Calculated properties

Ni2NCl in P-4m2; DFT (LDA) (remark: doubtful: it includes the strain energy of another functional's geometry); E_f: -0.1 eV per atom
AlGaN2 (aluminum gallium nitride) in P3m1, uniaxial strain ∥ [1-100]: -1.5%, transverse dimensions constant; DFT-PBE; lowest optical-branch frequency at the BZ center (negative for an imaginary mode): 179.5 cm-1; average electronic part of the relative permittivity: 5.143; static refractive index n(0) averaged over directions: 2.268; vs observed: Al0.5Ga0.5N (alloy, P63mc): electronic permittivity 4.4 (film, in the basal plane, infrared ellipsometry)
Ti2TaVS8 (titanium tantalum vanadium sulfide) in Cmm2; DFT-PBE; N(E) within ~0.4 eV of E_F: 0.459 states/eV per atom; spin polarization near E_F: 37.04 %; maximum atom-resolved spin moment: 1.050 μ_B
Al2NP in P3m1, biaxially strained by +1% in the (0001) plane; DFT (LDA); V/N: 15 Å³ per atom
TiTaNbMo3 intermetallic in Cmm2, shear strain of +0.75% between the [001] and [010] directions; DFT (LDA); N(E) within ~0.2 eV of E_F: 0.894 states/eV per atom; elastic strain energy: 0.281 meV atom⁻¹; shear stress component: 0.765 GPa
LaBiAl2O6 (lanthanum bismuth aluminum oxide) in P-3m1; SevenNet-0 (machine-learned potential); lowest optical-branch frequency at the BZ center (negative for an imaginary mode): 70.46 cm-1
NiAs-type PtSn in P63/mmc; PET-MAD-S 1.6 (machine-learned potential); V/N: 20 Å³ per atom; vs observed: volume 19.81 Å³/atom (diffraction)
WS2 (tungsten sulfide), 2D sheet; DFT-PBE; mean 2D Young's modulus: 137.3 N/m